Calculated properties

## BeMg2Te5Zn2 (I-4m2)
optB86b-vdW results
V/N: 29.3 Å³ per atom

## Co2Sn3Pb (Fmm2)
optB86b-vdW results
V/N: 18.8 Å³ per atom

## CdO2Sn (Pmn2_1)
rev-vdW-DF2 results
V/N: 15.8 Å³ per atom

## C16H24Cl2N2O4 (P-1)
HSE06+D3 results
V/N: 8.7 Å³ per atom
observed: volume = 8.71 Å³/atom (100 K, diffraction)

## TiRu4Al3 (P4/mmm)
MACE-MPA-0 (machine-learned potential) results
V/N: 13.9 Å³ per atom

## InS2Sb (P2/m)
GGA-PBEsol results
V/N: 24.2 Å³ per atom

## CoMoNi2Si4W (C2), P = 16 GPa
PET-MAD-S 1.6 (machine-learned potential) results
V/N: 12.9 Å³ per atom

## Hf5MoNi4 (P4/mmm)
GGA-PBEsol results
V/N: 16.0 Å³ per atom

## Hg4SeTe5Zn2 (Cm)
GGA-PBEsol results
V/N: 31.3 Å³ per atom

## Cd2Ge3O8 (C2/m)
MACE-MPA-0 (machine-learned potential) results
V/N: 11.9 Å³ per atom

## HgFeC4N4S4 (I-4)
GGA-PBEsol results
V/N: 20.4 Å³ per atom

## Ruddlesden-Popper barium orthostannate
PET-MAD-S 1.6 (machine-learned potential) results
V/N: 16.4 Å³ per atom
observed: volume = 16.17 Å³/atom (diffraction)